{"formula": "calcium selenate", "sg": "P-43m", "xc": "HSE06 hybrid DFT", "computed band gap [eV]": 5.80}
{"formula": "Sr2Ge3", "sg": "P41212", "xc": "r2SCAN meta-GGA", "mass density [g/cm^3]": 4.57, "cohesive energy of the solid [eV/atom]": 3.68, "D(E_F) [per eV per atom]": 0.238}
{"formula": "Mn-Ni-Ga compound Mn4Ni3Ga", "sg": "P4/mmm", "xc": "r2SCAN meta-GGA", "maximum local moment m_max [μB]": 3.74, "magnetization [T]": 2.00, "modulus of the electron spin polarization P(E_F) [%]": 46, "ferromagnetic stabilization energy relative to the lowest competing magnetic order [meV per magnetic atom]": 66}
{"formula": "MgB2C6", "sg": "P21/c", "xc": "r2SCAN meta-GGA", "mass density [g/cm^3]": 2.24, "cohesive energy of the solid [eV/atom]": 6.72}
{"formula": "CaZr5C3", "sg": "C2/m", "xc": "r2SCAN meta-GGA", "ΔE_f [eV/atom]": -0.67}
{"formula": "bismuth sulfide (Bi3S5)", "sg": "P1", "xc": "r2SCAN+rVV10", "average volume per atom [Å³ per atom]": 25.1}
{"formula": "anatase (titanium dioxide)", "xc": "r2SCAN meta-GGA", "elastic shear modulus [GPa]": 62, "elastic modulus (E) [GPa]": 168, "lab value": "TiO2 (P42/mnm): Young's modulus = 285.1 GPa (Hill average of measured elastic constants); TiO2 (phase not stated): shear modulus = 112 GPa (298 K, isotropic average from single-crystal elastic constants)"}
{"formula": "manganese cobalt boride (MnCoB4)", "sg": "P21/m", "xc": "r2SCAN meta-GGA", "average volume per atom [Å³ per atom]": 7.2}
{"formula": "cesium potassium strontium silicide (CsKSrSi4)", "sg": "P213", "xc": "HSE06 hybrid DFT", "computed band gap [eV]": 2.31}
{"formula": "ZnNiO2", "sg": "Fd-3m", "xc": "r2SCAN+U", "average volume per atom [Å³ per atom]": 9.4}
{"formula": "FeGa", "sg": "P4/mmm", "xc": "r2SCAN meta-GGA", "net magnetization [μB per atom]": 0.00}
{"formula": "ZnAlGeN3", "sg": "Pna21", "xc": "r2SCAN meta-GGA", "mass density [g/cm^3]": 5.20, "energy above the convex hull of competing phases [meV per atom]": 4, "cohesive energy of the solid [eV/atom]": 4.65}
{"formula": "Heusler Ru2TiSn", "xc": "r2SCAN meta-GGA", "net magnetization [μB per atom]": 0.00}
{"formula": "Y-Mn-Ni compound Y2MnNi", "sg": "I41md", "xc": "r2SCAN meta-GGA", "average volume per atom [Å³ per atom]": 22.4}
{"formula": "FeRhO2(SO4)", "sg": "P-1", "xc": "r2SCAN+U+rVV10", "computed band gap [eV]": 1.02}
{"formula": "niobium carbide (Nb8C)", "sg": "P21", "xc": "r2SCAN meta-GGA", "mass density [g/cm^3]": 8.31, "energy above the convex hull of competing phases [meV per atom]": 32, "cohesive energy of the solid [eV/atom]": 6.73, "D(E_F) [per eV per atom]": 1.02}
{"formula": "Bi2Ge2S5", "sg": "P-1", "xc": "r2SCAN+rVV10", "net magnetization [μB per atom]": 0.00}
{"formula": "strontium copper cobalt nitride (Sr2Cu3Co2N3)", "sg": "Pc", "xc": "r2SCAN meta-GGA", "mass density [g/cm^3]": 6.10, "energy above the convex hull of competing phases [meV per atom]": 62, "cohesive energy of the solid [eV/atom]": 4.22, "D(E_F) [per eV per atom]": 0.16}
{"formula": "aluminum titanium sulfide (Al2TiS4)", "sg": "Fd-3m", "xc": "r2SCAN+rVV10", "average volume per atom [Å³ per atom]": 18.9}
{"formula": "copper oxide (Cu4O3)", "sg": "I41/amd", "xc": "r2SCAN+U", "mass density [g/cm^3]": 6.02, "energy above the convex hull of competing phases [meV per atom]": 4, "lab value": "density = 6.04 g/cm³ (paramelaconite, tetragonal)"}
{"formula": "ScZrF7", "sg": "Imm2", "xc": "r2SCAN+rVV10", "ΔE_f [eV/atom]": -4.15}
{"formula": "lithium beryllium phosphide (LiBe4P3)", "sg": "R-3m", "xc": "r2SCAN meta-GGA", "elastic shear modulus [GPa]": 56, "elastic modulus (E) [GPa]": 133}
{"formula": "Sc-Mg-Ni compound ScMgNi5", "sg": "P1", "xc": "r2SCAN meta-GGA", "remark": "the magnetic order is undecided", "maximum local moment m_max [μB]": 0.37, "magnetization [T]": 0.12, "modulus of the electron spin polarization P(E_F) [%]": 32}
{"formula": "Fe2RhGe", "sg": "F-43m", "case": "(211) surface", "xc": "r2SCAN meta-GGA", "surface energy per unit area [J/m2]": 1.88}
{"formula": "ordered ThHf0.5Zr1.5Se3S3", "sg": "P-1", "xc": "r2SCAN+rVV10", "net magnetization [μB per atom]": 0.00}
{"formula": "(H3O)FeO(AsF6)2", "sg": "Pnma", "xc": "r2SCAN+U+rVV10", "bulk modulus [GPa]": 27}
{"formula": "copper aluminum telluride (CuAlTe4)", "sg": "P21/c", "case": "non-spin-polarized", "xc": "r2SCAN+rVV10", "ΔE_f [eV/atom]": -0.20}
{"formula": "potassium magnesium hydride (K2MgH4)", "sg": "I4/mmm", "xc": "HSE06 hybrid DFT", "computed minimum vertical gap between the valence and conduction bands [eV]": 4.92}
{"formula": "potassium sodium ruthenium oxide (KNaRuO4)", "sg": "Pnna", "xc": "r2SCAN meta-GGA", "mass density [g/cm^3]": 3.79, "energy above the convex hull of competing phases [meV per atom]": 1, "cohesive energy of the solid [eV/atom]": 4.28}
{"formula": "molybdenum cobalt palladium phosphide (MoCoPd3P5)", "sg": "P21/m", "xc": "r2SCAN+rVV10", "net magnetization [μB per atom]": 0.00}
{"formula": "CrC3O6", "sg": "Pnnn", "xc": "r2SCAN+U+rVV10", "average volume per atom [Å³ per atom]": 16.4}
{"formula": "SrPrInSnO6", "sg": "Pc", "xc": "HSE06 hybrid DFT", "remark": "4f levels left out", "computed band gap [eV]": 4.14}